Formula; Space group; System; Functional; Result; measured
AlCuI₄; P2/m, No. 10; under 1.5 GPa pressure; r2SCAN+D3(BJ); "unit-cell edge length a 6.472 Å; unit-cell edge length b 3.951 Å; c lattice constant 6.832 Å; density ρ 5.685 g/cm3; mean nearest-neighbour distance 2.744 Å; average of the 6 shortest interatomic distances from the Al site 2.754 Å"; -
In2AlP2Sb; Imm2; +1.5% biaxial strain in the (100) plane, other dimensions held; HSE06@PBE; calculated band-gap energy 0.71 eV; -
ordered W₀.₅Mo₀.₅O₃; P4/n, No. 85; (001) in-plane biaxial strain of +1.5%; DFT-PBE; "E(ε) − E(0) 1.600 meV/atom; mean biaxial stress (tension positive) 2.072 GPa"; -
Zn₆S₅Se; P3m1, No. 156; -; DFT-PBEsol; "unit-cell edge length a 3.814 Å; c lattice constant 18.73 Å; density ρ 4.445 g/cm3; mean nearest-neighbour distance 2.324 Å; shortest Se–neighbor distance in the first coordination shell 2.390 Å; longest Se–X distance (X = first-shell neighbor) 2.438 Å"; -
ordered Ga₀.₅Al₀.₅N; P3m1, No. 156; (0001) in-plane biaxial strain of +1%; GW (G0W0@PBE); calculated band-gap energy 4.21 eV; -
ReTiS₃Se; P3m1, No. 156; -; PBE+D3(BJ); mean atomic volume 18.4 A^3/atom; -
LiNbO3-type nickel titanate; -; (0001) in-plane biaxial strain of -2%; DFT-r2SCAN; "max. atomic spin moment ms 1.580 μB; E(ε) − E(0) 9.113 meV/atom; mean biaxial stress (tension positive) -7.082 GPa"; unstrained NiTiO3 (R-3): ordered moment 2.25 μB (for Ni)
B20 CoSi; P213; -; DFT-r2SCAN; "longitudinal sound velocity vl (polycrystalline) 7.842 km/s; polycrystalline shear wave velocity 4.392 km/s; Debye temperature from elastic constants 664.2 K"; Debye temperature 625 K (B20, from elastic constants)